NaNCO (space group No. 160), under 7.5 GPa pressure | SCAN | mean atomic volume 11.5 Å3/atom; vs observed: NaNCO (R3m) at ambient pressure: volume 13.93 Å³/atom (diffraction)
PbGeSeTe (space group No. 160) | LDA | mean atomic volume 26.4 Å3/atom
face-centered cubic Ir | MACE-MPA-0 (machine-learned potential) | mean atomic volume 14.3 Å3/atom; vs observed: volume 14.15 Å³/atom (diffraction)
beta-Sn (space group I41/amd), at 2 GPa | r²SCAN | mean atomic volume 26.6 Å3/atom; vs observed: Sn (I41/amd) at ambient pressure: volume 27.05 Å³/atom (diffraction)
CaMg₂N₂ (space group No. 164) | GGA-PBEsol | mean atomic volume 13.0 Å3/atom
InBPSb (space group No. 156) | PET-OMAD-S (machine-learned potential) | mean atomic volume 21.4 Å3/atom
Al₄As₃N (space group No. 215) | PET-OMAD-S (machine-learned potential) | mean atomic volume 19.0 Å3/atom
LaPb₃ (space group No. 221), under 2 GPa pressure | PET-OMAD-S (machine-learned potential) | mean atomic volume 28.3 Å3/atom; vs observed: LaPb3 (Pm-3m) at ambient pressure: volume 30.16 Å³/atom (diffraction)
vacancy-ordered double perovskite Cs2SnBr6 (space group Fm-3m) | r²SCAN | mean atomic volume 36.8 Å3/atom
NaCl-type CaSe | PW91 | mean atomic volume 26.4 Å3/atom
PtCu₃ (space group No. 187) | r²SCAN | mean atomic volume 12.7 Å3/atom
cubic VFeSb, under 2 GPa pressure | LDA | mean atomic volume 15.2 Å3/atom
TaNbMo₂ (space group No. 123) | rev-vdW-DF2 | mean atomic volume 16.6 Å3/atom
ScInGaN3 (space group P3m1) | GGA-PBE | mean atomic volume 11.4 Å3/atom
ZrVC₂ (space group No. 160) | GGA-PBEsol | mean atomic volume 13.4 Å3/atom
rutile RuO₂, +0.5% strain applied along the [110] axis | GGA-PBE | mean atomic volume 10.7 Å3/atom; vs observed: unstrained RuO2 (P42/mnm): volume 10.46 Å³/atom (diffraction)
LiTlO₂ (space group No. 141) | r²SCAN | mean atomic volume 11.9 Å3/atom
B₂NP (space group No. 156) | RPBE | mean atomic volume 9.0 Å3/atom
YTe (space group No. 187) | GGA-PBEsol | mean atomic volume 28.3 Å3/atom; vs observed: YTe (Fm-3m): volume 28.30 Å³/atom (diffraction)
LiAuGe (space group No. 194) | r²SCAN | mean atomic volume 16.6 Å3/atom
HfPtSi (space group No. 216), biaxially strained by -1.2% in the (001) plane | PET-OMat-S (machine-learned potential) | mean atomic volume 18.6 Å3/atom; vs observed: unstrained HfPtSi (Pnma): volume 15.91 Å³/atom (diffraction)
Ga₂AlAs₃ (space group No. 119) | GFN1-xTB (tight binding) | mean atomic volume 23.2 Å3/atom
C49 TiSi₂ | PET-OMAD-S (machine-learned potential) | mean atomic volume 13.9 Å3/atom; vs observed: TiSi2 (Fddd): volume 14.14 Å³/atom (diffraction)
L12 Ni₃Si, -1.6% strain applied along the [111] axis | GFN1-xTB (tight binding) | mean atomic volume 12.6 Å3/atom